Within MACE-MPA-0 (machine-learned potential), monoclinic AgPt<sub>2</sub>S<sub>4</sub> (space group P2/m) is found to have a V/N of 20 A^3/atom.

tetragonal CrMoNi<sub>2</sub>Ti<sub>4</sub> (space group P4/mmm) was studied in PBEsol, where its V/N equals 14 A^3/atom.

Within PBEsol, monoclinic O<sub>3</sub>PbV (space group P2<sub>1</sub>/m) (spins alternating (010) planes) is found to have a V/N of 15 A^3/atom. When O3PbV (P4mm) is measured, the volume is 13.45 Å³/atom (90 K, diffraction).

Within PBEsol, SbGaF6 (space group R-3) is found to have a V/N of 15 A^3/atom.

Ta4Cr3C7 (space group R3) (spins parallel) was studied in LDA (remark: doubtful), where its V/N equals 10 A^3/atom.

Within PBEsol, orthorhombic PdSi<sub>2</sub>Sr (space group Cmcm) is found to have a V/N of 20 A^3/atom.

tetragonal FNbO<sub>3</sub>Tl<sub>2</sub> (space group I4mm) (-1.5% uniaxial strain along [100]) was studied in PBEsol, where its V/N equals 16 A^3/atom.

Within PBEsol, CsCoCl3 (space group P63/mmc) (+2.25% biaxial strain in the (0001) plane) is found to have a V/N of 26 A^3/atom. In experiments on unstrained CsCoCl3 (P63/mmc), the volume is 27.09 Å³/atom (diffraction).

Within PET-OMat-S (machine-learned potential), LiRhSi2 (space group P21/m) (remark: doubtful) is found to have a V/N of 14 A^3/atom.

Within r2SCAN, hexagonal CoRuTa (space group P6<sub>3</sub>/mmc) is found to have a V/N of 14 A^3/atom.

Within EAM (force field), orthorhombic FeNi<sub>3</sub>Pt (space group Cmcm) is found to have a V/N of 12 A^3/atom.

Within r²SCAN+D3(BJ)-ATM, C4H12F4O2Se2Sn2 (space group P-1) is found to have a V/N of 12 A^3/atom.